Q: What does PBE+D4 give for NaAlTe2 (space group I4/mcm, tetragonal)?
A: The cell volume per atom is 28 A^3/atom.

Task: estimate the PBE+U result for CuV2N2O10 (space group P21/c).
Answer: cell volume per atom 14 A^3/atom

Task: estimate the DFT (PBE) result for ZrMoN2 (space group P-6m2).
Answer: cell volume per atom 11 A^3/atom

Task: estimate the r2SCAN+D3(BJ) result for SnC (space group P63/mmc, hexagonal).
Answer: cell volume per atom 23 A^3/atom

Measurements on ZnO (P63mc) find a volume of 11.90 Å³/atom (293 K, diffraction).
Task: estimate the rVV10 result for ZnO (space group P4/nmm, tetragonal).
Answer: cell volume per atom 14 A^3/atom

Task: estimate the DFT (PBE) result for Li2CaSi2O6 (space group R-3, rhombohedral).
Answer: cell volume per atom 13 A^3/atom

Q: What does DFT (PBEsol) give for Mn3SSe2 (space group C2/m, monoclinic)?
A: The cell volume per atom is 18 A^3/atom.

In the lab, unstrained BaTiO3 (Amm2) shows a volume of 12.85 Å³/atom (diffraction).
Task: estimate the DFT-LDA result for BaTiO3 (space group Amm2) (+2.4% biaxial strain in the (001) plane).
Answer: cell volume per atom 13 A^3/atom

Task: estimate the DFT (PBEsol) result for TaZr2MoB8 (space group Pmmm, orthorhombic).
Answer: cell volume per atom 9 A^3/atom

Q: What does DFT (PBEsol) give for HfVN2 (space group P4/mmm, tetragonal)?
A: The cell volume per atom is 10 A^3/atom.

Q: What does CHGNet 0.3.0 (machine-learned potential) give for BaNi2Sb2O8 (space group R3)?
A: The cell volume per atom is 15 A^3/atom.

Task: estimate the PET-MAD-S 1.6 (machine-learned potential) result for ZrNb3Si4 (space group Pmm2, orthorhombic).
Answer: cell volume per atom 17 A^3/atom

Q: What does PET-OMat-S (machine-learned potential) give for Na2Mn3VO8 (space group R-3m, rhombohedral) (P = 2 GPa)?
A: The cell volume per atom is 12 A^3/atom.

When CoSi2 (Fm-3m) is measured, the volume is 12.87 Å³/atom (diffraction).
Q: What does AM05 give for fluorite-type CoSi2 (space group Fm-3m)?
A: The cell volume per atom is 12 A^3/atom.

Q: What does DFT (PBEsol) give for CdHg3S3Te (space group Pmm2)?
A: The cell volume per atom is 22 A^3/atom.

When PbTiO3 (P4mm) is measured, the volume is 12.63 Å³/atom (diffraction).
Task: estimate the DFT (PBEsol) result for cubic perovskite PbTiO3.
Answer: cell volume per atom 12 A^3/atom